DFT results

BaCaCu8P4 (C2/m) by PET-OMat-S (machine-learned potential) => volume 17 Å³/atom
Al2AsIn4P5 (P3m1), (0001)-plane biaxial strain: -0.8% by GFN1-xTB (tight binding) => volume 24 Å³/atom
ZrTe (P-6m2), -2.4% uniaxial strain along [11-20] by PET-OMAD-S (machine-learned potential) => volume 23 Å³/atom; vs expt.: unstrained ZrTe (P-6m2): volume = 23.63 Å³/atom (diffraction)
Hg2Te3Zn (P-3m1) by BEEF-vdW => volume 29 Å³/atom
Al7Mo6 (R-3m), under uniaxial strain of -2% in the [0001] direction by r²SCAN+D3(BJ) => volume 14 Å³/atom
Sc4PtNi2Ga (R-3m) by r²SCAN+rVV10 => volume 17 Å³/atom
Ag4Ca2Ga3Mg (P-4m2) by PET-MAD-S 1.6 (machine-learned potential) => volume 21 Å³/atom
CeCu4In2Y (P4/mmm) by MACE-MPA-0 (machine-learned potential) => volume 19 Å³/atom
Hf3Ir4Si4 (Immm) by PBEsol => volume 15 Å³/atom
CdCu2Se2SiTe2 (Fmm2), (100)-plane biaxial strain: -1.5% by r²SCAN => volume 25 Å³/atom
MnFe11Pt2Pd2 (Amm2) by PBEsol => volume 12 Å³/atom
In3Ir4Pb3 (P2/m) by HSE06 => volume 20 Å³/atom